Calculated properties

Lu4Se3O4 [No. 38]
functional: r²SCAN+D3(BJ)-ATM
remark: doubtful: the k-mesh, or the interpolation on it, may be too coarse
calculated band-gap energy: 1.07 eV

ordered Cd0.2Zn0.8S [No. 160], +5.4% [0001]/[11-20] shear strain
functional: DFT-HSE06
calculated band-gap energy: 2.67 eV
expt.: Cd0.2Zn0.8S (alloy, F-43m): band gap 3.25 eV (film, 190 nm, optical absorption)

MnCo2Al [No. 225]
functional: HSE12s
calculated band-gap energy: 0.00 eV

SrMg5Sb4 [No. 164]
functional: DFT-HSE06
calculated band-gap energy: 0.85 eV

ordered Rb0.5K0.5H [No. 160]
functional: DD-r²SCANH
calculated band-gap energy: 6.00 eV

MgNb2B6 [No. 191]
functional: PBEsol+DMFT
calculated band-gap energy: 0.00 eV

Cs2HgClBr3 [No. 71]
functional: DD-r²SCANH
calculated band-gap energy: 3.38 eV

Hf2Zr2Al3 [No. 191]
functional: DFT (LDA)
calculated band-gap energy: 0.00 eV

CsAu3S2 [P-3m1]
functional: B1WC
calculated band-gap energy: 3.13 eV

Sc5YN6 [No. 47]
functional: DFT-HSE06
calculated band-gap energy: 0.92 eV

InPOS3 [No. 1], lattice fixed to that of GaPOS3
functional: MS2
calculated band-gap energy: 2.78 eV

ferroelectric LiNbO3 [R3c], -2% biaxial strain in the (0001) plane
functional: DFT (LDA)
calculated band-gap energy: 3.52 eV
expt.: unstrained LiNbO3 (R3c): band gap 4.0 eV (approximate)

ordered Mg0.4Cd0.6S0.2Se0.8 [No. 160], (0001) biaxial strain, ε∥ = +1.5%, ε⊥ = 0
functional: DFT-HSE06
calculated band-gap energy: 1.99 eV

Al2TaC3 [No. 164], lattice fixed to that of Zr2TaC3
functional: DFT (LDA)
calculated band-gap energy: 0.00 eV

Mg2Zn3S3Se2 [Cm]
functional: DFT-HSE06
calculated band-gap energy: 3.17 eV

La3Y3InGa2Ge3 [No. 5], biaxially strained by +3% in the (001) plane
functional: HISS
calculated band-gap energy: 0.00 eV